Calculated properties

formula; space group; system; method; remark; result; lab value
PrC₃O₆H₃; R3m; P_O defect (3-fold site), 1 out of 12; HSEsol; doubtful; computed widest gap near the Fermi level 1.742 eV; -
ordered GaP₀.₅As₀.₅; P3m1; Se_P defect (site 1 of 2), 1 out of 8; r2SCAN meta-GGA; -; "computed widest gap near the Fermi level 0.823 eV; computed gap between filled and empty levels 0.000 eV"; undoped GaP0.5As0.5 (alloy, F-43m): band gap 2.0 eV (300 K)